Computed values

Crystal, Space group, Case, Method, Remark, Result, expt.
molybdenum ditelluride (MoTe2), -, "2D sheet, uniaxial ε = +4.8% along the shortest lattice translation", r2SCAN meta-GGA, -, computed direct band gap 0.957 eV, -
ordered Mg0.5Zn0.5O, #166, -, DFT-LDA, -, computed electronic band gap 2.8 eV, Mg0.5Zn0.5O (alloy): band gap 4.5 eV (film)
ordered Cd0.5Zn0.5S0.5Se0.5, #156, -, DFT-LDA, -, lowest optical-branch frequency at the BZ center (negative for an imaginary mode) 27.36 cm^-1, -
Fe3 Ni1 Pt1, #99, -, DFT (PBEsol), -, E_form 0.0 eV atom⁻¹, -
Mo1 O12 Te3, #25, -, DFT (PBEsol), -, density ρ 5.076 g/cc; average nearest-neighbor distance 1.875 Å; a-axis lattice constant 5.358 Å; unit-cell edge length b 10.71 Å; c-axis lattice parameter 3.822 Å; Te-site bond length averaged over the 5 nearest neighbours 1.903 Å, -
C1 O4 Si1, #3, biaxially strained by +3% in the (001) plane, HSE06@PBE, -, computed electronic band gap 8.3 eV, -
Cd8SSe3Te4, C2/m, -, DFT (PBEsol), -, volume 24 A^3/atom, -
cubic BaZrO3, Pm-3m, -, revPBE, -, volume 15 A^3/atom, volume 14.73 Å³/atom (diffraction)
ordered Na0.5Li0.5FeF3, #38, [100] axis strained uniaxially by +0.5%, DFT (PBEsol), -, a-axis lattice constant 7.437 Å; unit-cell edge length b 2.826 Å; c-axis lattice parameter 10.16 Å; density ρ 3.973 g/cc; average nearest-neighbor distance 2.073 Å; minimum first-shell distance around F 2.028 Å, -
ilmenite-type LiNbO3, R-3, at 8 GPa, PET-OMAD-S (machine-learned potential), -, lowest optical-branch frequency at the BZ center (negative for an imaginary mode) 172.5 cm^-1, -
Fe2PtPdNi4, Pmmm, -1% biaxial strain in the (001) plane, PET-OMat-S (machine-learned potential), -, volume 12 A^3/atom, -
nickeline (nickel arsenide), #194, P63/mmc starting geometry, r2SCAN meta-GGA, doubtful, avg. Fermi velocity vF 5.958 10⁵ m/s, -
rock-salt titanium carbide, #225, under 3 GPa, revTPSS, -, volume 10 A^3/atom, TiC (Fm-3m) at ambient pressure: volume 10.13 Å³/atom (diffraction)
Co1 Ni3 O4, #10, [100] axis strained uniaxially by -0.75%, rigid-ion Morse (force field), -, energy relative to the unstrained structure 0.463 meV per atom; longitudinal stress in uniaxial tension (+) or compression (−) -2.126 GPa, -
C3 Ga2 Hg3 In1, #189, -, PET-MAD-S 1.6 (machine-learned potential), -, lowest optical-branch frequency at the BZ center (negative for an imaginary mode) 42.97 cm^-1, -
manganese sulfide (MnS), #166, -, MACE-MPA-0 (machine-learned potential), -, volume 17 A^3/atom, MnS (F-43m): volume 21.95 Å³/atom (diffraction)
MnP-type NiSi, Pnma, -, DFT (PBEsol), -, density of states at the Fermi level 0.260 states/eV per atom, -
Sr2AlNbO6, P4/mmm, -, MACE-MPA-0 (machine-learned potential), -, lowest optical-branch frequency at the BZ center (negative for an imaginary mode) 55.91 cm^-1, -
La1 Lu1 O8 Ta2, #3, -, SevenNet-l3i5 (machine-learned potential), without LO-TO splitting, highest optical phonon frequency at Γ 780 cm^-1, -
Bi1 P1 Se1 Te2, -, 2D sheet, DFT (PBE), -, conduction-band effective mass 0.09 m_e, -
alpha-silicon nitride, -, -, r2SCAN meta-GGA, doubtful: it includes the strain energy of another functional's geometry, E_form -1.2 eV atom⁻¹, "formation enthalpy -850.9 kJ/mol, or -1.26 eV/atom (α)"
C54 titanium disilicide, -, biaxially strained by +3% in the (010) plane, DFT (PBE), -, "DOS within ~0.2 eV of EF 0.399 states/eV per atom; energy relative to the unstrained structure 31.60 meV per atom; average in-plane normal stress (+ tensile, − compressive) 11.02 GPa", -
Mn1 Zn3, #123, biaxially strained by -0.8% in the (001) plane, DFT-LDA, -, magnetic moment 0.0 μB per atom, -
Zr4CSb4, I4/mmm, -, DFT (PBE), -, DOS within ~0.2 eV of EF 0.821 states/eV per atom, -
PbZn3Se2Te2, Pm, -, DFT (PBEsol), -, computed direct band gap 1.094 eV, -
CrMnB8, C2/m, -, PET-OMat-S (machine-learned potential), -, volume 7 A^3/atom, -
copper gallium oxide (CuGaO2), #33, -, MACE-MPA-0 (machine-learned potential), doubtful: it includes the strain energy of another functional's geometry, E_form -1.3 eV atom⁻¹, -
PbO, -, sheet, SevenNet-0 (machine-learned potential), -, lowest optical-branch frequency at the BZ center (negative for an imaginary mode) 70.78 cm^-1, -
HfCrN2, P-6m2, on the lattice of HfWN2, DFT-LDA, doubtful, DOS within ~0.2 eV of EF 0.408 states/eV per atom; avg. Fermi velocity vF 1.539 10⁵ m/s, -
As1 Ga2 N1, #115, +0.75% [001]/[110] shear strain, PBE+D4, -, energy relative to the unstrained structure 0.029 meV per atom; shear stress 0.326 GPa, -
ordered Hf0.6Zr0.4N, #12, [001] axis strained uniaxially by -2.4%, SevenNet-0 (machine-learned potential), -, volume 12 A^3/atom, -
rock-salt zinc oxide, #225, biaxially strained by +2% in the (111) plane, PBE0@PBE, -, computed electronic band gap 3.0 eV, unstrained ZnO (phase not stated): band gap 3.2 eV (probably optical gap)